Task: estimate the HSE12 result for the (0001) surface of CaAu3Zn3 in P63/m (4.2 Å film) (remark: doubtful).
Answer: computed band gap 0.44 eV

Task: estimate the HSE06 result for the Al<sub>3</sub>PtMg<sub>3</sub>Ge<sub>2</sub>(10-10) surface in P-62m (slab thickness = 11.7 Å).
Answer: computed band gap 0.00 eV

Task: estimate the r2SCAN+SOC result for PdTi<sub>4</sub>S<sub>8</sub> in I-4m2.
Answer: computed band gap 0.00 eV

Task: estimate the PBEsol result for AgAl3P2Te2 in P-4m2.
Answer: computed band gap 0.47 eV

Experimentally, PbI2 (R-3m) has a band gap of 2.98 eV (film, 1 layer, scanning tunnelling spectroscopy).
Q: What does PBE0@PBE give for a 2D slab of 6H-lead(II) iodide in P3m1 (1 layer thick)?
A: The computed band gap is 3.97 eV.

Q: What does HSE12s give for PbCdRbCs in Ama2?
A: The computed band gap is 0.44 eV.

Q: What does HSE06 give for the CoRhTa<sub>4</sub>(101) surface in P4/mcc (slab thickness = 5.8 Å)?
A: The computed band gap is 0.00 eV.

Task: estimate the HSE06 result for a (101)-oriented film of TiHfSi (thickness ≈ 10 Å, indices referred to the ordered cell, Ta substituted for the outermost Ti).
Answer: computed band gap 0.00 eV

Task: estimate the HSE12s result for ZnTi<sub>2</sub>O in Cmcm.
Answer: computed band gap 0.00 eV

Task: estimate the HSE06 result for a (110) film of ZrPtZnIn (about 9 Å thick, with Al for the outermost In) (remark: doubtful: the gap is so narrow that the bands may be crossed or inverted).
Answer: computed band gap 0.11 eV

Task: estimate the vdW-DF2 result for PdRuLaSi<sub>2</sub> in I-4m2.
Answer: computed band gap 0.00 eV

Q: What does HSE12s+SOC give for the ZrMgSb(001) surface in I4/mmm (slab thickness = 7.4 Å)?
A: The computed band gap is 0.00 eV.